Calculated properties

Compound & Symmetry & Case & Functional & Remark & Result & experiment \\
\hline
monoclinic Fe$_{3}$Co$_{3}$AsP$_{2}$ & Pm, No. 6 & - & PBE & - & total magnetic moment per atom 0.70 μB per atom & - \\
tetragonal NaLiBr$_{2}$ & P4/mmm, No. 123 & on the lattice of NaLiCl2 & PBEsol & - & average nearest-neighbor distance 2.688 angstrom; mean distance d$_{avg}$ of the 6 nearest atoms from the Br site 2.689 angstrom & - \\
PbSeO$_{3}$ & - & 2D sheet, +1.5% biaxial strain in its plane & GLLB-SC & - & theoretical band gap E$_{g}$ 6.31 eV & - \\
monoclinic BaHfGe$_{2}$Cl & Cc, No. 9 & +2.4% uniaxial strain along [100], other dimensions held & PET-MAD-S 1.6 (machine-learned potential) & - & strain energy per atom 3.135 meV per atom; σ (uniaxial, tension positive) 1.584 GPa & - \\
orthorhombic RuCoNi$_{3}$Al$_{5}$ & Amm2, No. 38 & -1.5% uniaxial strain along [010] & PBE & - & lattice parameter a 2.999 angstrom; lattice constant b 4.014 angstrom; c lattice constant 20.38 angstrom; density 6.374 g/cm3; average nearest-neighbor distance 2.499 angstrom; smallest first-neighbour distance of nickel 2.499 angstrom & - \\
monoclinic MgZn$_{4}$O$_{5}$ & Cm, No. 8 & -3.6% biaxial strain in the (100) plane, other dimensions held & LDA & - & m$_{e}$* 0.20 m0 & - \\
tetragonal MgZnSi$_{2}$As$_{4}$ & I-4, No. 82 & -3.6% uniaxial strain along [110] & PBEsol & - & reciprocal of the direction-averaged inverse hole effective mass 0.203 m0; strain energy per atom 8.466 meV per atom; σ (uniaxial, tension positive) -3.380 GPa & - \\
TiPtSi2 & Pmma & - & LDA & - & mean density of states in a window of roughly ±0.4 eV centred on E$_{F}$ 0.551 states/eV per atom & - \\
FeSb & P63/mmc & no spin & PBEsol & - & volume per atom 16.5 Å3/atom & - \\
trigonal Ga$_{2}$B$_{2}$N$_{3}$P & P3m1, No. 156 & on the lattice of Al2B2N3P & r2SCAN+D3(BJ) & - & mean density of states in a window of roughly ±0.2 eV centred on E$_{F}$ 0.192 states/eV per atom & - \\
rhombohedral AlWN$_{2}$ & R-3m, No. 166 & - & PET-MAD-S 1.6 (machine-learned potential) & - & wavenumber of the lowest-lying optical phonon at the Brillouin zone centre (negative if imaginary) 222.6 cm-1 & - \\
trigonal Ge$_{2}$Ga$_{2}$Te$_{5}$ & P-3m1, No. 164 & -1.2% biaxial strain in the (0001) plane & rVV10 & doubtful & strain energy per atom 1.940 meV per atom & - \\
tetragonal Ba$_{2}$ZrSnO$_{6}$ & P4/mmm, No. 123 & -1.5% biaxial strain in the (100) plane & HSE06@PBE & - & theoretical band gap E$_{g}$ 4.34 eV & unstrained BaZr0.5Sn0.5O3 (alloy, Pm-3m): band gap 4.2 eV (UV-vis diffuse reflectance at room temperature) \\
CuAu-ordered Ga$_{2}$AsP & - & - & SCAN & without LO-TO splitting & highest-frequency Γ mode without LO–TO splitting 364 cm-1 & - \\
LiMnC2O6 & R-3 & - & PBE+U & - & total magnetic moment per atom 0.40 μB per atom & - \\
Au4CeSi2 & Cmmm, No. 65 & biaxially strained by -3% in the (100) plane & PBE & - & distance from silicon to the furthest atom in its first coordination sphere 2.547 angstrom; ε$_{⊥}$ (normal to the (100) plane) 3.232 % & - \\
Laves phase CsBi$_{2}$ & - & on the lattice of RbBi2 & PET-OMat-S (machine-learned potential) & - & Hill-averaged shear modulus G$_{H}$ 16.40 GPa; isotropic Young's modulus in the Voigt–Reuss–Hill (VRH) scheme 42.44 GPa; C11 57.68 GPa; C12 22.68 GPa; C44 15.70 GPa; ν$_{H}$ 0.294 & - \\
Cd3ZnSe4 & P3m1 & +1.5% uniaxial strain along [11-20] & PET-MAD-S 1.6 (machine-learned potential) & - & volume per atom 27.4 Å3/atom & - \\
lutetium yttrium aluminum oxide LuYAl2O6 & #44 & - & MACE-MPA-0 (machine-learned potential) & - & bulk modulus B$_{0}$ 179 GPa & - \\
rhombohedral B$_{5}$P$_{3}$N$_{2}$ & R3m, No. 160 & - & PET-OMAD-S (machine-learned potential) & - & Hill-averaged shear modulus G$_{H}$ 151.7 GPa; isotropic Young's modulus in the Voigt–Reuss–Hill (VRH) scheme 364.0 GPa; C11 364.0 GPa; C12 110.8 GPa; C13 88.15 GPa; C33 537.6 GPa & - \\
trigonal Mo$_{2}$S$_{2}$SeTe & P3m1, No. 156 & +3% biaxial strain in the (0001) plane & HSE06@PBE & - & theoretical lowest direct bandgap 1.496 eV & - \\
LaAlO3 & Imma & at 2 GPa & PBE+D3 & - & reciprocal of the direction-averaged inverse hole effective mass 1.581 m0 & - \\
rhombohedral CuAlAsCl & R3m, No. 160 & +1.2% biaxial strain in the (0001) plane & vdW-DF-cx & - & theoretical band gap E$_{g}$ 1.39 eV & - \\
Al2TeSe & P3m1 & - & r2SCAN+D3(BJ) & doubtful & c lattice constant 16.86 angstrom & - \\
trigonal Pb$_{5}$Ge$_{11}$ & P3m1, No. 156 & +1% biaxial strain in the (0001) plane & PBEsol & - & strain energy per atom 1.744 meV per atom; mean in-plane stress σ$_{∥}$ (positive = tensile) 0.948 GPa & - \\
tetragonal Pb$_{2}$CdF$_{6}$ & I4/mmm, No. 139 & on the lattice of Pb2ZnF6 & PBE & - & theoretical band gap E$_{g}$ 2.29 eV & - \\
bismoclite (BiOCl) & - & +4.5% uniaxial strain along [110], other dimensions held & PBE+D3(BJ) & - & strain energy per atom 16.26 meV per atom; σ (uniaxial, tension positive) 6.122 GPa & - \\
orthorhombic KLaHf$_{2}$O$_{6}$ & Amm2, No. 38 & - & PBEsol & - & distance from oxygen to the furthest atom in its first coordination sphere 2.082 angstrom & - \\
monoclinic Cu$_{6}$Al$_{5}$ & C2/c, No. 15 & - & PBEsol & - & volume per atom 14.2 Å3/atom & - \\
27R-SiC & R3m & -1.6% uniaxial strain along [11-20] & GFN1-xTB (tight binding) & - & m$_{e}$* 0.57 m0 & unstrained SiC (α, wurtzite, P63mc): electron mass 0.6 m_e \\
orthorhombic K$_{8}$VO$_{6}$ & Cmc2$_{1}$, No. 36 & - & PBE+U & - & maximum site-projected spin moment 0.970 Bohr magnetons & - \\
orthorhombic ScTaO$_{4}$ & Cmc2$_{1}$, No. 36 & at 6 GPa & PBEsol & - & lattice parameter a 3.708 angstrom; lattice constant b 15.12 angstrom; c lattice constant 5.112 angstrom; density 6.719 g/cm3; average nearest-neighbor distance 1.937 angstrom; smallest first-neighbour distance of oxygen 1.840 angstrom & - \\